## TiRu3P2 in Pmc2_1, #26, neutral Ru on the P site (Ru_P) (next to 8 Ru and 1 Ti), 24-atom cell
r²SCAN results
mean radial shift ⟨Δr⟩ of the defect's first neighbours (negative if inward): 0.019 Å
largest displacement of a host atom: 0.181 Å

## wurtzite-derived MgGeN2, Zn on the Mg site (Zn_Mg), 1 in 8
PBEsol0 results
calculated maximum gap around the Fermi energy: 4.851 eV
calculated energy of the lowest unoccupied state relative to the highest occupied state: 4.851 eV
experiment: MgGeN2 (Pna21): band gap = 4.28 eV (film, optical transmittance)

## Hf2Ta2NbC5 in I4/mmm, #139, neutral Ta vacancy (V_Ta), 50-atom cell, from the pure elements
HSE06 results
remark: doubtful: it includes the strain energy of another functional's geometry
formation energy E_f: 5.1 eV

## Ag2Zn2InGaS6 in P1, #1
PBEsol results
remark: doubtful: it relaxed to a cell whose proportions differ from the given one's by over 8%
median photon energy of the optical transitions: 5.057 eV
enthalpy of mixing ΔH_mix from the Cm end members AgZnGaS3 and AgZnInS3: 1.511 meV per atom